Formula; Space group; System; experimental value; Method; Remark; Computed band gap [eV]
Na4K2I5Cl; C2/m, no. 12; applied [010]–[001] shear of +3.6%; -; DSH; doubtful: the differences between the cells may be largely numerical noise or rounding; 5.89
Cs2SnF6; Fm-3m; -; -; GW (G0W0@PBE); -; 9.60
ordered Sr2InZn3Sn1.5Ge2.5; Fmm2, no. 42; +1.5% biaxial strain parallel to (001); -; HSE; -; 0.00
Sc6CSb; R-3; -; -; HSE; -; 0.00
MgTiSi2O7; C2, no. 5; -; -; sX-LDA; -; 5.09
TiCo intermetallic; Pm-3m, no. 221; under biaxial strain of +2% in the (110) plane, other dimensions fixed; unstrained TiCo (Pm-3m): band gap = 0 eV (a metal, no gap); PBEsol+SOC; -; 0.00
lead hafnium niobium oxide Pb2HfNbO6; I4/mmm, no. 139; -; -; HSE; -; 0.00
NbB2; P6/mmm; on the lattice of CrB2; unstrained NbB2 (AlB2 type, P6/mmm): band gap = 0 eV (a metal, no gap); GGA-PBEsol; -; 0.00
NbPd6Cu intermetallic; Amm2, no. 38; +1% biaxial strain parallel to (010); -; HSE; -; 0.00
BaZnPb6 intermetallic; P4/mmm, no. 123; fixed BaZnIn6 cell; -; HISS+SOC; -; 0.00
tantalum titanium selenide TaTi2Se6; C2/m, no. 12; -1.2% biaxial strain parallel to (001); -; r²SCAN+D3(BJ); -; 0.00
copper cadmium tin selenide Cu2CdSnSe4; Amm2, no. 38; -; Cu2CdSnSe4 (I-42m): band gap = 0.96 eV; r²SCAN; -; 0.00
neptunium silicide NpSi; P21/m, no. 11; +4.5% biaxial strain parallel to (100); -; HSE; -; 0.00
C3H3BrN2O3; P21/m, no. 11; -; -; SCAN+rVV10; -; 3.40
calcium lanthanum ruthenium germanide CaLaRu4Ge4; P4/mmm, no. 123; -; -; WC; -; 0.00
InWN3; Pmc21; -; -; AK13; -; 1.34